DFT results

At the HSE06 level, tetragonal lanthanum vanadate shows a calculated lowest direct bandgap of 4.599 eV.

At the rVV10 level, GaRhBr6 (#5) shows a Hill-averaged shear modulus GH of 11.68 GPa, a VRH-averaged elastic modulus E of 29.88 GPa and a Poisson's ratio (Hill) of 0.280.

At the r2SCAN level, Zn3CaMgSe5 (#44) shows a static dielectric constant ε0 of 8.7.

According to PBEsol, tetragonal silicon disulfide (uniaxial strain ∥ [110]: +0.75%) has a volume per atom of 21.8 Å3/atom. Experiment gives unstrained SiS2 (I-42d) a volume of 21.34 Å³/atom (diffraction).

According to HSE06, SnAg4 (#87) has a calculated band-gap energy of 0.00 eV.

At the r2SCAN level, Cr2MoRh6Pt3 (C2/m) shows a volume per atom of 14.1 Å3/atom.

At the PBEsol level, zinc-blende ZnS ((111)-plane biaxial strain: -0.5%) shows a volume per atom of 19.0 Å3/atom. Experimentally, unstrained ZnS (F-43m) has a volume of 20.51 Å³/atom (diffraction).

At the rVV10 level, sulfurous dichloride (#11) (P = 4 GPa) shows a calculated band-gap energy of 2.52 eV.

According to HSE06, NbTaSi2As2 (#99) has a formation enthalpy of -0.67 eV/atom.

According to PET-OMAD-S (machine-learned potential), GaV4ZnC2 (#187) has a bulk modulus B of 163 GPa.

According to MACE-MPA-0 (machine-learned potential), Ca6PdSb2Au3 (Immm) has a volume per atom of 25.7 Å3/atom.

According to HSE12s, Mo4Ta (#139) has a density of states N(E) averaged over approximately EF ± 0.4 eV of 0.361 states/eV per atom.

At the PBEsol level, YZrCu2Sn2 (P-6m2) shows a formation enthalpy of -0.55 eV/atom.

According to PET-OMAD-S (machine-learned potential), NbSi (#62) has a volume per atom of 15.1 Å3/atom.

At the PBEsol+SOC level, Co3CdO4 (#115) (remark: not the ground state) shows a density of states N(E) averaged over approximately EF ± 0.2 eV of 0.977 states/eV per atom, a largest on-site spin moment of 2.510 Bohr magnetons and a maximum magnitude of the site-projected orbital moment of 0.144 Bohr magnetons.

According to PET-OMat-S (machine-learned potential), magnesium selenate (#31) has a volume per atom of 12.4 Å3/atom.

At the r2SCAN level, zirconium disilicide (#181) (using the TaSi2 cell parameters) shows an intrinsic resistivity at 300 K of 23.3 μΩ-cm. As measured, unstrained ZrSi2 (phase not stated) has a resistivity of 35 μΩ cm (single crystal, high-purity bulk).

At the HSE06 level, CsZnAs (C2/m) (at 4 GPa) shows a calculated band-gap energy of 1.75 eV.

According to LDA, Al3AsSb2 (#156) has a volume per atom of 26.3 Å3/atom.

According to SevenNet-0 (machine-learned potential), CoZn3N (#123) (uniaxial strain ∥ [001]: +1%) has a lowest zone-center optical phonon frequency (negative if imaginary) of -48.66 cm-1.

According to HSE12s, NiPd2Ta (#123) (remark: without LO-TO splitting) has a highest Γ-point phonon frequency of 225 cm-1.

According to GFN1-xTB (tight binding), 2H-silicon carbide (uniaxially strained by -4.5% along [0001], zero transverse strain) has a calculated band-gap energy of 2.81 eV. As measured, unstrained SiC (P63mc) has a band gap of 3.33 eV (optical).

According to PBEsol, PbCs2BrI3 (#71) ((001)-plane biaxial strain: -0.8%) has an average high-frequency dielectric constant of 4.386 and a directionally averaged long-wavelength refractive index of 2.094.

According to OFR2, TiIn3 (I4/mmm) has a density of states N(E) averaged over approximately EF ± 0.2 eV of 0.508 states/eV per atom and a mean carrier speed at the Fermi energy of 4.545 10⁵ m/s.

At the r2SCAN level, Cs3RbCu2As2 (Pm) (remark: doubtful) shows an average high-frequency dielectric constant of 6.116 and a directionally averaged long-wavelength refractive index of 2.473.

At the LDA level, ZnCu2I3Cl (#8) shows a hole eff. mass (directional harmonic avg.) of 0.604 m_e, a Hill-averaged shear modulus GH of 13.37 GPa, a VRH-averaged elastic modulus E of 35.16 GPa, a highest Γ-point phonon frequency of the simulation cell of 253.4 cm-1, an enthalpy of mixing ΔH_mix from the P-42m end members Cu2ZnI4 and Cu2ZnCl4 of 21.37 meV/atom and a Poisson's ratio (Hill) of 0.315.

At the BEEF-vdW level, LaAgIn3 (I4mm) shows a lowest zone-center optical phonon frequency (negative if imaginary) of 43.18 cm-1.

At the PET-MAD-S 1.6+D3(BJ) (machine-learned potential) level, Y2CBr2 (#166) (remark: without LO-TO splitting) shows a highest Γ-point phonon frequency of 501 cm-1.

At the PBEsol level, TiTa2Mo (F-43m) (on the lattice of TiV2Mo) shows a density of states N(E) averaged over approximately EF ± 0.2 eV of 1.153 states/eV per atom, a mean carrier speed at the Fermi energy of 5.598 10⁵ m/s, a polarization-averaged intraband plasma energy of 8.942 eV and a directionally averaged resistivity–mean free path product of 4.049 10⁻¹⁶ Ω m².

At the PBEsol level, AlIn2P2As (#119) shows a bulk modulus B of 69 GPa.

According to PBEsol, AlIn2NAs2 (#156) has a formation enthalpy of -0.05 eV/atom.

According to LDA, Ni2ZrSi2 (#139) has a volume per atom of 13.2 Å3/atom. Experiment gives it a volume of 13.61 Å³/atom (diffraction).